DFT results

With PBE, we obtain for ordered Sc0.5In0.5N in R-3m, #166 a mean electron mass of 0.71 m_e.

Calculations on the Ag-Mo compound AgMo in Cmme, #67 with r2SCAN yield a density of 10.25 g/cm³, a mean distance to the nearest neighbour of 2.688 Å, a lattice constant a of 3.186 Å, a lattice constant b of 4.470 Å, a lattice constant c of 9.277 Å and a mean distance from the Ag site to its 14 nearest neighbours of 2.995 Å.

With r2SCAN, we obtain for hafnium ruthenium carbide (Hf2RuC) in P63/mmc, #194 an energy of formation of -0.65 eV/atom.

With PBEsol, we obtain for NbTiMo2 in Fm-3m a volume of 15.8 Å³/atom.

Calculations on beta-SiC (uniaxial strain ε = +0.8% along [110]) with rSCAN (remark: doubtful: differences from other cells or methods may come from unequal k-meshes, smearings or other settings) yield a mean electron mass of 0.30 m_e. In the lab, unstrained SiC (3C, F-43m) shows an electron mass of 0.32 m_e (conductivity).

With optB88-vdW, we obtain for CsCl-type MgPd in Pm-3m a density of states within about 0.2 eV of the Fermi level of 0.424 states/eV per atom.

Calculations on B1 SrSe with PBEsol (remark: without LO-TO splitting) yield a top optical phonon of 138 cm-1. Measurements on it find a zone-centre TO phonon of 141 cm⁻¹.

Calculations on AlB2N3 in I-4m2, #119 (under biaxial strain of +1% in the (100) plane) with GW (G₀W₀@PBE) yield a calculated smallest direct gap of 5.010 eV.

Calculations on the Ni-Cu-Al compound NiCuAl in P3m1, #156 with PET-OMat-S (machine-learned potential) yield an elastic constant C44 of 54.88 GPa, a Poisson's ratio (Hill average) of 0.328, a longitudinal speed of sound in a polycrystal of 5.530 km/s, a transverse speed of sound in a polycrystal of 2.799 km/s and an elastic Debye temperature of 403.2 K.

Calculations on AlIn2N2P in I-4m2, #119 with SevenNet-0 (machine-learned potential) (remark: doubtful: it relaxed to a cell whose proportions differ from the given one's by over 8%) yield a volume of 16.8 Å³/atom.

Calculations on A15 V3Si (at 6 gigapascals) with PBE yield a density of states within about 0.2 eV of the Fermi level of 1.497 states/eV per atom.

With HSE06, we obtain for Mg2Si in Fm-3m a calculated band gap of 0.59 eV. As measured, it has a band gap of 0.77 eV (extrapolated to 0 K).

With r2SCAN, we obtain for Mo (uniaxial strain ε = +1% along [111]) a phonon-limited resistivity at 300 K of 5.4 μΩ cm. As measured, unstrained Mo (Im-3m) has a resistivity of 5 μΩ cm (bulk).

Calculations on Janus SnSSe in P3m1, #156 ((0001)-plane biaxial strain: +3%, cell clamped out of plane) with PBE+D3(BJ) yield a lowest optical phonon at the zone centre (negative if imaginary) of 137.2 cm⁻¹.

With r²SCAN+rVV10, we obtain for the Pd-Au-Sn compound PdAuSn in I4/mmm, #139 (remark: doubtful: it includes the strain energy of another functional's geometry) an energy of formation of -0.32 eV/atom.

Calculations on the Cu-Au compound Cu3Au in Fm-3m, #225 with PBEsol yield a volume of 12.9 Å³/atom. When Cu3Au (Pm-3m) is measured, the volume is 13.08 Å³/atom (diffraction).

With PBE+D3(BJ), we obtain for orthorhombic SiS2 (uniaxial strain ε = +3.6% along [100]) a bulk modulus of 17 GPa.

With WC, we obtain for body-centered cubic Li (under biaxial strain of -3% in the (001) plane) a density of states within about 0.2 eV of the Fermi level of 0.483 states/eV per atom, a mean Fermi velocity of 8.320 10⁵ m/s, a Drude plasma energy (mean over directions) of 6.743 eV, a Drude plasma energy (in the basal plane) of 6.756 eV, a Drude plasma energy (along c) of 6.719 eV and a resistivity times mean free path, ρλ (mean over directions) of 9.383 10⁻¹⁶ Ω m². As measured, unstrained Li (Im-3m) has a plasma energy of 6.4 eV (Drude fit to optical data) and a plasma energy of 6.4 eV (by fitting optical data).

With PBEsol, we obtain for titanium nickel silicide (TiNiSi) in F-43m, #216 an energy of formation of -0.82 eV/atom.

Calculations on Al ((111)-plane biaxial strain: +1.6%, cell clamped out of plane) with LDA yield a density of states within about 0.2 eV of the Fermi level of 0.391 states/eV per atom, a mean Fermi velocity of 15.04 10⁵ m/s, a Drude plasma energy (mean over directions) of 12.62 eV, a Drude plasma energy (in the basal plane) of 12.71 eV, a Drude plasma energy (along c) of 12.46 eV and a resistivity times mean free path, ρλ (mean over directions) of 4.915 10⁻¹⁶ Ω m². As measured, unstrained Al (Fm-3m) has a plasma energy of 14.98 eV, a plasma energy of 15.2 eV (from fit of measured dielectric function to free-electron model, optical), a plasma energy of 14.9 eV and a product of resistivity and mean free path of 7.6 10⁻¹⁶ Ω m² (single crystal, by Fuchs' model, residual resistivity against thickness).

With PET-OMAD-S (machine-learned potential), we obtain for cubic Laves phase LaAl2 in Fd-3m a shear modulus (Hill average) of 31.59 GPa, a Young's modulus (Hill average) of 80.93 GPa, an elastic constant C11 of 122.2 GPa, an elastic constant C12 of 31.24 GPa, an elastic constant C44 of 24.66 GPa and a Poisson's ratio (Hill average) of 0.281. In the lab, it shows a C11 of 144 GPa.

Calculations on ordered Hf0.5Ti0.5GeSi in F222, #22 with PET-MAD-S 1.6 (machine-learned potential) yield a lowest optical phonon at the zone centre (negative if imaginary) of 102.5 cm⁻¹.

Calculations on zinc-blende BeS in F-43m, #216 with PBEsol yield a bulk modulus of 97 GPa. When it is measured, the bulk modulus is 105 GPa.

Calculations on K2AuP in Cmcm with PBEsol (remark: without LO-TO splitting) yield a top optical phonon of 321 cm-1.

Calculations on AgNCO in R3m, #160 (constrained to the NaNCO lattice) with r2SCAN yield a mean distance to the nearest neighbour of 1.483 Å and a mean distance from the Ag site to its 6 nearest neighbours of 2.443 Å.

With revPBE, we obtain for the Ti-Nb-Mo-Ru compound TiNbMoRu in F-43m, #216 a density of states within about 0.2 eV of the Fermi level of 0.740 states/eV per atom and a mean Fermi velocity of 4.102 10⁵ m/s.

With PBEsol, we obtain for MgZnO2 in P-6m2 an elastic Debye temperature of 506.1 K.

With rVV10, we obtain for wurtzite BN an energy of formation of -1.24 eV/atom. As measured, BN (P63mc) has a formation enthalpy of -262 kJ/mol (w-BN (wurtzitic), 298 K, derived from measured w-BN to h-BN transformation enthalpy, differential scanning calorimetry).

Calculations on ordered Cs0.5K0.5Cl in P4/mmm, #123 with PBEsol yield a bulk modulus of 16 GPa.

Calculations on the Ta-V-W compound TaVW2 in P4/mmm, #123 with PBE yield a calculated band gap of 0.00 eV.

Calculations on V in Im-3m with PBEsol yield a lattice constant a of 2.958 Å, a density of 6.540 g/cm³, a mean distance to the nearest neighbour of 2.561 Å and a mean distance from V to its 8 nearest neighbours of 2.561 Å. As measured, it has a = 3.02 Å (cubic) and a density of 6.1 g/cm³ (293 K).

With Vashishta (force field), we obtain for indium phosphide (InP) (uniaxial strain ε = -1% along [111]) an energy relative to the unstrained cell of 0.745 meV/atom and a uniaxial stress, positive in tension of -0.937 GPa.